First-principles data

Crystal; Symmetry; System; Functional; Remark; Result; measured
Rb2NaLiSe2; #115; -; r2SCAN; -; ΔEf -1.33 eV/atom; -
ZrPtNi4; F-43m; at 7.5 GPa; rSCAN; -; density of states N(E) averaged over approximately EF ± 0.2 eV 0.910 states/eV per atom; -
VGe2 (vanadium digermanide); #139; -; SOGGA11; -; softest optical mode frequency at q = 0 (negative if unstable) 169.9 cm⁻¹; -
OsSbS; P21/c; -; PET-OMAD-S (machine-learned potential); -; "Voigt–Reuss–Hill shear modulus 100.5 GPa; Young's modulus (Voigt–Reuss–Hill average) 246.5 GPa; Poisson's ratio (Voigt–Reuss–Hill average) 0.226; aggregate compressional wave velocity VP 5.229 km s⁻¹; transverse acoustic velocity vT in polycrystalline form 3.110 km s⁻¹; Debye temperature (elastic) 388.9 K"; -
L12 FePt3; #221; uniaxial [110] strain of +3%, laterally clamped; PBEsol; not the ground state; total magnetic moment per atom 1.08 μB/atom; unstrained Fe0.25Pt0.75 (alloy, Fm-3m): saturation moment per atom = 0.94 μB (4.2 K, magnetization)
MgSc2HfO6; #148; -; mBJ; -; CBM effective mass 3.47 mₑ; -
Sn3O4 (tritin tetroxide); #14; -; rVV10; -; softest optical mode frequency at q = 0 (negative if unstable) 70.40 cm⁻¹; -
NaHgSbS4; #82; -; GAM; -; "average high-frequency dielectric constant 4.647; directionally averaged long-wavelength refractive index 2.156; signed birefringence (nε − nω) 0.015"; -
Ti5W3; P4/mmm; -; PET-OMAD-S (machine-learned potential); -; mean atomic volume 15.9 Å^3/atom; -
Ba2Sc2O5; #12; -; SevenNet-l3i5 (machine-learned potential); -; "Voigt–Reuss–Hill shear modulus 39.71 GPa; Young's modulus (Voigt–Reuss–Hill average) 101.0 GPa; Poisson's ratio (Voigt–Reuss–Hill average) 0.272; aggregate compressional wave velocity VP 5.151 km s⁻¹; transverse acoustic velocity vT in polycrystalline form 2.884 km s⁻¹; Debye temperature (elastic) 370.4 K"; -
MgMn3STe3; #5; -; PBEsol; -; K0 38 GPa; -
Te (tellurium); #152; +1% uniaxial strain parallel to [0001]; HSE06; without LO-TO splitting; highest-frequency Γ mode without LO–TO splitting 155 cm⁻¹; unstrained Te (trigonal, P3121): highest zone-centre phonon = 140 cm⁻¹ (300 K, Raman scattering)
In5Al2P4As3; #160; -; HSE06; -; "theoretical minimum direct band gap 1.261 eV; mh* (harmonic average over directions) 0.211 mₑ"; -
Hg6S4SeTe; #156; -; PBEsol; -; softest optical mode frequency at q = 0 (negative if unstable) 12.97 cm⁻¹; -
ZnWO4; P2/c; -; HSE06; -; mean atomic volume 11.0 Å^3/atom; volume = 11.03 Å³/atom (diffraction)
TeAsI; #186; -; MACE-MPA-0+D3(BJ) (machine-learned potential); -; K0 28 GPa; -
isokite (CaMgPO4F); -; strained +1.12% in shear between [100] and [010]; r2SCAN; -; "softest optical mode frequency at q = 0 (negative if unstable) 43.65 cm⁻¹; average high-frequency dielectric constant 2.623; directionally averaged long-wavelength refractive index 1.619"; unstrained CaMgPO4F (isokite, C2/c): refractive index = 1.594 (at 589 nm, monoclinic)
LaPdGa5; #123; -; MS1; -; ΔEf -0.57 eV/atom; -
TaNiCuZn; #216; -; LDA; -; "density of states N(E) averaged over approximately EF ± 0.2 eV 0.369 states/eV per atom; mean carrier speed at the Fermi energy 3.685 10⁵ m/s"; -
HfTiGe2O8; #82; -; r²SCAN+D3(BJ)-ATM; -; "highest zone-center phonon frequency of the computed cell 812.9 cm⁻¹; ΔH_mix relative to HfGeO4 (I41/a) and TiGeO4 (I41/a) 14.99 meV per atom"; -
Al5As4Sb; #82; -1.6% uniaxial strain parallel to [001]; PBEsol; -; "energy relative to the unstrained structure 1.286 meV per atom; σ_uniaxial (tensile > 0) -1.028 GPa"; -
α-vanadia; -; ε_biax = +0.5% in the (001) plane; r2SCAN; -; theoretical minimum direct band gap 2.427 eV; unstrained V2O5 (Pmmn): smallest direct gap = 2.3 eV (powder, diffuse reflectance)
BaN2; I4/mmm; -; MS-B86bl; -; mean atomic volume 18.9 Å^3/atom; BaN2 (C2/c): volume = 18.37 Å³/atom (295 K, diffraction)
Hf2TiMnAl3; #183; -; MACE-MPA-0 (machine-learned potential); -; softest optical mode frequency at q = 0 (negative if unstable) 97.09 cm⁻¹; -